First-principles data

* HfZr2NbTi4Si8 (Pmm2): AM05 (remark: doubtful: it includes the strain energy of another functional's geometry) enthalpy of mixing ΔH_mix from the Pmm2 end members Zr3NbTi4Si8 and Hf3NbTi4Si8 0.734 meV per atom
* FeIr3 (Pm-3m), neutral Ir vacancy, 32-atom cell, Fe-rich: PET-OMat-S (machine-learned potential) defect formation enthalpy ΔHf 1.9 eV
* AlBP2 (Cm), (010) surface, 5.0 Å film: PET-OMat-S (machine-learned potential) surface energy σ 0.9 J/m^2
* HfSSe (P-3m1), sheet, 2 layers: GGA-PBEsol IP 5.9 eV
* TaMo3CN3 (P3m1): PET-OMat-S (machine-learned potential) volume 10 Å3/atom
* ZrTiO4 (P21/m), neutral O vacancy (site 1 of 4), 24-atom cell: GGA-PBEsol theoretical max. energy gap near EF 2.762 eV, theoretical energy of the lowest unoccupied state relative to the highest occupied state 0.524 eV [lab value: undoped ZrTiO4 (alloy, Pbcn): band gap = 3.65 eV (diffuse reflectance at room temperature)]
* MgGeN2 (R-3m), (11-20) surface, 7.4 Å film: GGA-PBE (remark: doubtful: it includes the strain energy of another functional's geometry) surface energy σ 2.0 J/m^2
* SiSeS (Pban), Br at the Se position, 1 in 16: PBE+D3 total magnetization of the cell 1 μB, maximum site-projected spin moment 0.229 μB
* InGaAl2N4 (P-42m), Zn at the Al position, 6.25% Zn: GGA-PBE a 4.609 angstrom, unit cell dimension c 4.595 angstrom, mean dopant-site bond length (CN = 4) 2.063 angstrom, relative change in volume per atom 0.508 %
* SrPdPtAs2 (P4/nmm), (110) surface, 6.6 Å film: GGA-PBEsol surface energy σ 0.9 J/m^2
* 1T-RhTe2 (P-3m1): GGA-PBEsol volume 23 Å3/atom [lab value: RhTe2 (Pa-3): volume = 22.27 Å³/atom (diffraction)]
* AlNi (P4/mmm): DFT-LDA (remark: doubtful) density of states N(E) averaged over approximately EF ± 0.4 eV 0.427 states/eV per atom